Simulation summary

With DFT (LDA), we obtain for 1T-CrTe₂ an electronic density of states near the Fermi level (within about 0.2 eV) of 0.508 states/eV per atom, an average v_F of 5.173 10⁵ m/s, a spin polarization P close to the Fermi level of 48.86 % and a largest atomic spin magnetic moment of 3.060 μ_B.

With HSE06@PBE, we obtain for hafnium zirconium oxide (HfZrO₄) (P2₁/m, #11) a theoretical electronic band gap of 6.25 eV.

Calculations on GaB₅Sb₂As₄ (Cm, #8) with MACE-MPA-0 (machine-learned potential) yield an E_f of 0.20 eV atom⁻¹.

With HSE06@PBE, we obtain for a 2D slab of gallium sulfide (GaS) (P6̄m2, #187) (layer count 2) a theoretical electronic band gap of 2.83 eV. Measurements on GaS (beta-GaS, hexagonal layered, P63/mmc) find a band gap of 2.44 eV (few layers, 10.3 nm, spectroscopic imaging ellipsometry).

With DFT-PBEsol, we obtain for the (110) face of B1 InN (11.5 Å thick layer) an avg. NN distance r_NN of 2.271 Å, a film thickness t from the outermost nuclear positions of 9.803 Å and a minimum interatomic distance of 2.197 Å.

Calculations on As₄S₃Se₃ (Cm, #8) with PET-OMat-S+D3(BJ) (machine-learned potential) yield an E_f of -0.16 eV atom⁻¹.

Calculations on a substitutional Ni impurity in Pd (substituted fraction x = 1/27) with PET-OMat-S (machine-learned potential) yield a substitution energy E_sub of 0.11 eV.

With PBE+D3(BJ)+U, we obtain for Eu₃Zn₆As₄P₂ (C2/m, #12) a net magnetization of 1.40 μB/atom.

With revPBE+D3, we obtain for the (0001) face of β-Si₃N₄ (P6₃/m, #176) (4.4 Å thick layer) a specific surface energy of 3.19 J/m2. In the lab, Si3N4 (phase not stated) shows a mean surface energy of 1.8 J/m² (powder, clean, not oxidised).

With LAK, we obtain for an O-for-N substitution in B₂NAs (C2/m, #12) (+3% biaxial strain in the (010) plane (indexed on the ordered cell), 12.5% O doping) an electronic density of states near the Fermi level (within about 0.4 eV) of 0.096 states/eV per atom.

Calculations on the (100) surface of TiSi (Cmmm) (16.3 Å film) with DFT-PBEsol yield an avg. NN distance r_NN of 2.611 Å, a film thickness t from the outermost nuclear positions of 14.53 Å and a minimum interatomic distance of 2.589 Å.

Calculations on the (010) face of Ni₂GeSi (Pmc2₁, #26) (11.5 Å thick layer) with DFT-PBE yield a work function Φ of 4.37 eV.

Calculations on Pt substituting for Ir in Ru5Ir (R32) (1 in 4) with DFT-PBEsol yield a substitution energy E_sub of 0.28 eV.

Calculations on the (112̄0) face of yttrium scandium aluminum nitride (YScAlN₃) (P3m1, #156) (4.8 Å thick layer) with DFT-PBE (remark: doubtful: it includes the strain energy of another functional's geometry) yield a specific surface energy of 2.45 J/m2.

With DFT (LDA), we obtain for a sheet of orthorhombic GeS (Pnma) (2 layers) a directional harmonic mean hole mass ⟨1/m_h*⟩⁻¹ of 1.430 mₑ.

With DFT (LDA), we obtain for InGaSSe (R3m, #160) a theoretical smallest valence-to-conduction band gap at the same k-point of 0.498 eV.

With DFT-PBEsol, we obtain for the (101) face of strontium calcium fluoride (SrCaF₄) (P4/mmm, #123) (12.9 Å thick layer) an avg. NN distance r_NN of 2.380 Å, a film thickness t from the outermost nuclear positions of 11.29 Å and a minimum interatomic distance of 2.332 Å.

Calculations on the (010) face of Li₄GeSiS₆ (Cm, #8) (5.9 Å thick layer) with PBE+D3 (remark: doubtful: it includes the strain energy of another functional's geometry) yield a specific surface energy of 0.42 J/m2.

With HSE06@PBE, we obtain for LiSiTaO₅ (C2/c, #15) a theoretical electronic band gap of 5.74 eV.

Calculations on Hf₂P₃I₃ (Pm, #6) with optB86b-vdW yield an electronic density of states near the Fermi level (within about 0.4 eV) of 0.215 states/eV per atom.

With HSE03, we obtain for monoclinic NaNiO₂ a largest atomic spin magnetic moment of 0.874 μ_B. When NaNiO2 (C2/m) is measured, the ordered moment is 1 μB (monoclinic Jahn-Teller distorted layered structure, powder, for Ni, neutron diffraction).

Calculations on a neutral N vacancy (site 3 of 3) in In₂Ga₂N₃As (Pm, #6) (periodic cell with 32 atoms) with DFT-PBE yield an average outward breathing displacement of the defect's nearest neighbours of -0.041 Å and a maximum host-atom displacement of 0.548 Å.

Calculations on the (001) face of tantalum niobium nitride (TaNb₄N₅) (I4/m, #87) (6.5 Å thick layer) with DFT-PBEsol yield a work function Φ of 3.29 eV.

Calculations on a neutral Ru vacancy (site 2 of 2) in ruthenium iridium oxide (Ru₃IrO₈) (C2/m, #12) (periodic cell with 24 atoms) with DFT-r2SCAN yield an electronic density of states near the Fermi level (within about 0.4 eV) of 0.580 states/eV per atom.

Calculations on neutral O at an interstitial site in Na₄BaS₂Br₂ (P4/mmm, #123) (periodic cell with 36 atoms) with DFT-PBEsol yield a theoretical widest gap in the density of states around E_F of 2.076 eV and a theoretical energy separation between the highest filled and lowest empty states of 2.076 eV.

With DFT-PBE, we obtain for Bi₃AsAl₄O₁₂ (R3m, #160) a directional harmonic mean hole mass ⟨1/m_h*⟩⁻¹ of 1.512 mₑ and an energy relative to the composition-weighted average of BiAlO₃ and AsAlO₃ in their R3m forms of 8.812 meV/atom.

Calculations on a W-for-Ti substitution (next to 6 N) in Ti₂CN (R3̄m, #166) (with 25% tungsten) with DFT-r2SCAN yield an electronic density of states near the Fermi level (within about 0.4 eV) of 0.320 states/eV per atom.

With SevenNet-l3i5 (machine-learned potential), we obtain for the (0001) face of BaPb₃ intermetallic (R3̄m, #166) (22.9 Å thick layer) a specific surface energy of 0.08 J/m2.

Calculations on the (100) surface of LiBeP (P4/nmm) (5.4 Å film) with DFT-PBE yield an ionization potential (IP) of 4.49 eV.

Calculations on Hf substituting for Ti (next to 6 N) in Ti3CN2 (P-3m1) (1 in 12) with PW91 yield an electronic density of states near the Fermi level (within about 0.4 eV) of 0.371 states/eV per atom.

With DFT-PBEsol, we obtain for Cs₂LiGaH₅F (Cm, #8) a low-frequency dielectric constant of 8.8.

Calculations on a neutral Ni vacancy (next to 3 Au, 2 Bi, 3 In and 3 Ni) in Ni2AuInBi (P3m1) (30-atom cell, from the pure elements) with DFT-PBE (remark: doubtful: it includes the strain energy of another functional's geometry) yield a formation energy of -0.38 eV.